Compound & Space group & System & Method & Remark & Result & lab value \\
\hline
antiperovskite PbCa$_3$O & #221 & at 1 GPa & DFT (PBEsol) & doubtful & shear modulus (Hill average) 46.12 GPa; Young's modulus (Hill average) 110.8 GPa; elastic constant C11 110.0 GPa; elastic constant C12 37.49 GPa; elastic constant C44 54.15 GPa; Poisson's ratio (Hill average) 0.201 & - \\
Ta2IrAl & Pmmm & - & PET-OMat-S (machine-learned potential) & - & shear modulus (Hill average) 85.39 GPa; Young's modulus (Hill average) 224.9 GPa; Poisson's ratio (Hill average) 0.317; longitudinal speed of sound in a polycrystal 4.641 km/s; transverse speed of sound in a polycrystal 2.402 km/s; elastic Debye temperature 315.7 K & - \\
FeCuBaAs$_2$ & #22 & - & PET-OMat-S (machine-learned potential) & - & shear modulus (Hill average) 27.65 GPa; Young's modulus (Hill average) 69.53 GPa; highest zone-centre vibration of the computed cell 228.7 cm⁻¹; Poisson's ratio (Hill average) 0.257; longitudinal speed of sound in a polycrystal 3.640 km/s; transverse speed of sound in a polycrystal 2.081 km/s & - \\
TiHfB$_2$ & #166 & - & PET-OMAD-S (machine-learned potential) & - & shear modulus (Hill average) 78.01 GPa; Young's modulus (Hill average) 199.8 GPa; elastic constant C11 251.1 GPa; elastic constant C12 69.82 GPa; elastic constant C13 130.3 GPa; elastic constant C33 201.5 GPa & - \\
ε-CoSi & - & - & DFT (PBE) & - & shear modulus (Hill average) 117.0 GPa; Young's modulus (Hill average) 298.2 GPa; elastic constant C11 368.0 GPa; elastic constant C12 145.5 GPa; elastic constant C44 121.0 GPa & C11 = 345.3 GPa (single crystal, 300 K), C12 = 131.3 GPa (single crystal, 300 K), C44 = 115.9 GPa (single crystal, 300 K) \\
Mg$_{11}$Co$_2$ & #217 & - & SevenNet-l3i5 (machine-learned potential) & - & shear modulus (Hill average) 15.92 GPa; Young's modulus (Hill average) 42.82 GPa; elastic constant C11 76.77 GPa; elastic constant C12 30.63 GPa; elastic constant C44 12.37 GPa; Poisson's ratio (Hill average) 0.345 & - \\
Al$_2$Ga$_2$In$_3$P$_7$ & #160 & - & PET-OMat-S (machine-learned potential) & - & shear modulus (Hill average) 37.93 GPa; Young's modulus (Hill average) 96.09 GPa; elastic constant C11 123.8 GPa; elastic constant C12 42.95 GPa; elastic constant C13 35.71 GPa; elastic constant C33 141.9 GPa & - \\
NbSiC$_2$ & #156 & - & PET-OMAD-S (machine-learned potential) & - & shear modulus (Hill average) 67.80 GPa; Young's modulus (Hill average) 182.3 GPa; elastic constant C11 320.6 GPa; elastic constant C12 108.3 GPa; elastic constant C13 137.2 GPa; elastic constant C33 360.1 GPa & - \\
Sr$_2$AsH & #123 & - & DFT (PBE) & - & shear modulus (Hill average) 24.98 GPa; Young's modulus (Hill average) 60.78 GPa; elastic constant C11 77.97 GPa; elastic constant C12 27.67 GPa; elastic constant C13 7.19 GPa; elastic constant C33 82.67 GPa & - \\
Co$_6$NbTa & #225 & - & MACE-MPA-0 (machine-learned potential) & - & shear modulus (Hill average) 112.8 GPa; Young's modulus (Hill average) 292.2 GPa; elastic constant C11 340.9 GPa; elastic constant C12 186.8 GPa; elastic constant C44 145.6 GPa; Poisson's ratio (Hill average) 0.295 & - \\
Ca2TiMoO6 & Fm-3m & - & SevenNet-l3i5 (machine-learned potential) & - & shear modulus (Hill average) 5.45 GPa; Young's modulus (Hill average) 16.17 GPa; elastic constant C11 205.9 GPa; elastic constant C12 157.5 GPa; elastic constant C44 0.54 GPa; Poisson's ratio (Hill average) 0.484 & - \\
wurtzite LaN & P63mc & - & DFT (PBEsol) & - & shear modulus (Hill average) 19.85 GPa; Young's modulus (Hill average) 55.53 GPa; elastic constant C11 132.2 GPa; elastic constant C12 105.4 GPa; elastic constant C13 82.26 GPa & - \\
Mg2HgZnO4 & P4/mmm & - & MACE-MPA-0 (machine-learned potential) & - & shear modulus (Hill average) 47.35 GPa; Young's modulus (Hill average) 127.3 GPa; elastic constant C11 175.4 GPa; elastic constant C12 118.1 GPa; elastic constant C13 115.7 GPa; elastic constant C33 173.3 GPa & - \\
Ni$_2$PtCo$_2$ & #160 & - & EAM (force field) & - & shear modulus (Hill average) 60.59 GPa; Young's modulus (Hill average) 163.3 GPa; elastic constant C11 278.6 GPa; elastic constant C12 140.5 GPa; elastic constant C13 119.5 GPa; elastic constant C33 295.0 GPa & - \\
CdPb$_3$SeTe$_3$ & #47 & - & GFN1-xTB (tight binding) & - & shear modulus (Hill average) 37.57 GPa; Young's modulus (Hill average) 97.48 GPa; Poisson's ratio (Hill average) 0.297; longitudinal speed of sound in a polycrystal 3.876 km/s; transverse speed of sound in a polycrystal 2.082 km/s; elastic Debye temperature 226.2 K & - \\
ZnCdNi$_2$O$_4$ & #8 & - & MACE-MPA-0 (machine-learned potential) & not the ground state; doubtful: it relaxed to a cell whose proportions differ from the given one's by over 8% & shear modulus (Hill average) 26.73 GPa; Young's modulus (Hill average) 74.56 GPa; Poisson's ratio (Hill average) 0.395; longitudinal speed of sound in a polycrystal 5.141 km/s; transverse speed of sound in a polycrystal 2.144 km/s; elastic Debye temperature 308.5 K & - \\